CrMnLa2O6 (P2_1/c, no. 14)
functional: r2SCAN+U
crystal density: 6.64 g/cm^3
formation energy with respect to competing phases: 26 meV per atom

Mn3As2 (Ibam, no. 72)
functional: r²SCAN
max. atomic moment: 4.01 μB
Js: 0.00 T
FM stabilisation energy against the most favourable competing order: -427 meV per magnetic atom
lab value: Mn3As2 (C2/m): ordered moment 4.48 μB (for Mn, give or take 0.13, the largest of four Mn sites, at 3 K, by neutron diffraction, on a powder), net moment 0.198 μB/atom (in a field of 10 kOe, at a low temperature, by magnetometry, on a powder)

BaNaP (P-62m, no. 189), gap: HSE06, wavelength: 589, thickness: 500
functional: r2SCAN+rVV10
computed EP at the smallest direct gap: 0.83 eV

BeCO3 (P4122)
functional: r²SCAN
crystal density: 2.27 g/cm^3
formation energy with respect to competing phases: -50 meV per atom
cohesive energy: 6.05 eV per atom

W2P (P4/nmm)
functional: PBE
net magnetic moment μ: 0.00 μB/atom

NaF (P6_3/mmc, no. 194)
functional: r²SCAN
crystal density: 2.86 g/cm^3
formation energy with respect to competing phases: 46 meV per atom
cohesive energy: 3.88 eV per atom
lab value: NaF (Fm-3m): cohesive energy 760 kJ/mol (atomization energy of the solid, per formula unit); NaF (villiaumite, Fm-3m): density 2.8 g/cm³ (mineral specific gravity)

Pt4TmK (F-43m, no. 216)
functional: r²SCAN
mean atomic volume: 18.7 Å3/atom

Rb2HgBr4 (Pbam)
functional: r2SCAN+rVV10
net magnetic moment μ: 0.00 μB/atom

Pt13Ga5 (C2/m)
functional: PBE
computed bandgap energy: 0.00 eV

SrLiAs (P6_3/mmc, no. 194)
functional: r²SCAN
crystal density: 3.95 g/cm^3
cohesive energy: 3.29 eV per atom

Li2O (Pnma)
functional: PBE
net magnetic moment μ: 0.00 μB/atom

GaLiSi (P-6m2, no. 187)
functional: r²SCAN
mean atomic volume: 16.1 Å3/atom
lab value: GaLiSi (F-43m): volume 18.83 Å³/atom (diffraction)